SnGe3Si2N8 (Pm, monoclinic) by PBEsol -> unit-cell edge length a 7.965 Å, lattice parameter b 3.085 Å, cell length c 8.087 Å, conventional unit cell angle β 119.3 deg
InAlO3 (R32, rhombohedral) by MACE-MPA-0 (machine-learned potential) -> formation enthalpy -2.36 eV atom⁻¹
L12 PtNi3 (Pm-3m), (111) surface, 4.2 Å film by PBEsol -> total magnetic moment per atom 0.65 μ_B/atom
hexagonal tantalum diboride by PET-OMat-S (machine-learned potential) -> mean atomic volume 9.2 Å^3/atom; vs observed: volume = 8.90 Å³/atom (diffraction)
corundum-type indium sesquioxide, (0001) facet, 4.8 Å film by LDA -> electron affinity 4.72 eV; vs observed: In2O3 (Ia-3): electron affinity = 4.3 eV
chromium(VI) oxide (Ama2, orthorhombic), neutral O-site vacancy (site 1 of 3), 32-atom cell, O-rich by r2SCAN (remark: doubtful: it includes the strain energy of another functional's geometry) -> defect formation energy 1.09 eV
ordered In0.5Ga0.5N (P3m1, trigonal) by LDA -> unit-cell edge length a 3.324 Å, cell length c 21.85 Å
alpha-tin(II) selenide (Pnma, orthorhombic) by HSE06@PBE -> calculated energy gap 1.07 eV; vs observed: band gap = 0.9 eV (Pnma, indirect)
Pt2Si3 (P63/mmc, hexagonal), (0001) facet, 18.1 Å film by r2SCAN -> WF 4.28 eV
CoFe (R-3m), (11-20) surface, 5.1 Å film by PBE -> surface energy σ 2.32 J m-2
GaAl5As6 (Pmm2, orthorhombic), neutral As-site vacancy (site 2 of 4), 24-atom cell, from the pure elements by PBEsol -> defect formation energy 3.61 eV
Sn3S2Se4 (Cm, monoclinic), nanosheet, 2 layers by LDA -> directionally averaged hole effective mass (harmonic mean) 0.333 mₑ
CdCl2-type nickel diiodide by PBEsol (remark: not the ground state) -> maximum site-projected spin moment 1.248 μ_B; vs observed: ordered moment = 1.6 μB (for Ni, at 4.2 K)
InGaPAs (Cm), (010) surface, 10.2 Å film by HSE06@PBE -> calculated energy gap 1.50 eV
TaW3Ag (Cm), (010) surface, 6.8 Å film by EAM (force field) -> surface energy σ 1.91 J m-2
ordered Ge0.4Si0.6 (P-1, triclinic), As substitutional on Ge (next to 2 Ge and 2 Si), 1 in 16 by LDA -> calculated energy of the lowest unoccupied state relative to the highest occupied state 0.000 eV
Nb2TaCN2 (Amm2) by PBEsol -> mean atomic volume 10.8 Å^3/atom
Pb4SnTe5 (C2/m, monoclinic) by PBEsol -> formation enthalpy -0.36 eV atom⁻¹
cadmium silicon phosphide (R3m, rhombohedral), (11-20) facet, 7.8 Å film by PBE+D3(BJ) -> electron affinity 4.62 eV
sphalerite zinc telluride, (110) facet, 13.1 Å film by SevenNet-l3i5 (machine-learned potential) -> surface energy σ 0.22 J m-2; vs observed: surface energy = 0.56 J/m² ((110) face, fracture energy, fracture experiments)
NbMoWS6 (P1, triclinic), nanosheet, 2 layers by PBE+D3(BJ) -> average nearest-neighbor distance 2.411 Å, thickness between the outermost atoms 9.024 Å, mean interlayer spacing ⟨d⟩ 5.902 Å
Al2NP (R-3m, rhombohedral) by PBEsol (remark: without LO-TO splitting) -> highest optical phonon frequency at Γ 483 cm^-1
InAlS3 (Cm), sheet, 3 layers by PBE+D3(BJ) -> energy of cleavage 0.32 J m-2
Ge2N2O (Imm2, orthorhombic) by MACE-MPA-0 (machine-learned potential) -> mean atomic volume 14.1 Å^3/atom; vs observed: Ge2N2O (Cmc21): volume = 13.68 Å³/atom (diffraction)
In4Ga4As4BiSb3 (R3m, rhombohedral) by PET-OMat-S (machine-learned potential) -> formation enthalpy -0.17 eV atom⁻¹
Ta2WS6 (Cm, monoclinic), nanosheet, 1 layer by PBE+D3(BJ) -> average nearest-neighbor distance 2.433 Å, thickness between the outermost atoms 3.129 Å, unit-cell edge length a 5.660 Å
In2GaB3N3P3 (P31m, trigonal) by PBE -> shear modulus (VRH average) 84.75 GPa, Young's modulus (Voigt–Reuss–Hill average) 209.9 GPa, highest phonon frequency at q = 0 for the cell used in the calculation 868.1 cm^-1, ΔE_mix vs. P3m1 InBNP and P3m1 GaBNP -1.841 meV/atom
HfTiSi2 (P21/m), (010) surface, 5.6 Å film by PBEsol (remark: doubtful: it includes the strain energy of another functional's geometry) -> surface energy σ 2.09 J m-2
CuPt-ordered GaP0.5As0.5, neutral As antisite on the Ga site (next to 3 As and 1 P), 28-atom cell, from the pure elements by PBE (remark: doubtful) -> defect formation energy 2.18 eV
cobalt trichloride (P63/mcm, hexagonal) by rev-vdW-DF2 -> mean atomic volume 21.2 Å^3/atom
wurtzite gallium(III) nitride, (10-10) facet, 8.4 Å film by PBE -> surface energy σ 1.53 J m-2
Ta2Se8I (I422, tetragonal), Cl substitutional on I, 1 in 4 by PET-OMAD-S (machine-learned potential) -> substitutional energy -0.29 eV